vdW-DF-C09 run on Fe5Si3 [P63/mcm] finished: cell volume per atom = 11.1 Å3/atom; vs experimental value: volume = 11.58 Å³/atom (diffraction)